DFT results

Crystal  Space group  Case  Functional  Remark  Result  observed
CuSnCl6  R-3  -  r²SCAN  -  N(E) within ~0.2 eV of E$_{F}$ 0.611 states/eV per atom; spin polarization near the Fermi level -100 %; maximum atom-resolved spin moment 0.552 Bohr magnetons  -
Hg$_{4}$S$_{3}$Te  Pmn2$_{1}$  -  HSE06  doubtful: the gap is so narrow that the bands may be inverted  electron band mass 0.03 mₑ  -
Ga$_{5}$InSb$_{6}$  P3m1  -  PBEsol  -  mean atomic volume 29.5 Å³ per atom  -
Cl$_{5}$CoFSn  P1  -  r²SCAN  without LO-TO splitting  top zone-centre optical mode 411 1/cm  -
AsCa$_{2}$K$_{2}$P  P4mm  -  PBEsol  -  static dielectric constant ε$_{0}$ 15.6  -
cubic Laves phase Co$_{2}$Nb  -  uniaxially strained by +1% along [111]  LDA  -  mean atomic volume 12.1 Å³ per atom  unstrained Co2Nb (Fd-3m): volume = 12.95 Å³/atom (diffraction)
AsCuLa$_{2}$S$_{5}$  Ima2  -  HSE06  -  calculated smallest valence-to-conduction band gap at the same k-point 2.456 eV  -
beta-InSe  -  uniaxially strained by -1% along [11-20]  TASK  -  calculated bandgap 1.60 eV  InSe (P63/mmc): band gap = 1.34 eV (as the energy of the lowest free exciton, at 17 K, by optical absorption, on a single crystal)
CGe$_{3}$Si$_{4}$  Amm2  at a pressure of 12 GPa  r²SCAN  -  mean atomic volume 16.7 Å³ per atom  -
Ba$_{2}$O$_{4}$Ta  I4/mmm  at a pressure of 4 GPa  SevenNet-0 (machine-learned potential)  without LO-TO splitting  top zone-centre optical mode 508 1/cm  -
In2GaN3  P-3m1  on the lattice of Sc2GaN3  PBEsol  -  electron band mass 0.25 mₑ  -
GeLi$_{2}$MoN$_{4}$  I-4  -  HSE06  -  calculated bandgap 2.84 eV  -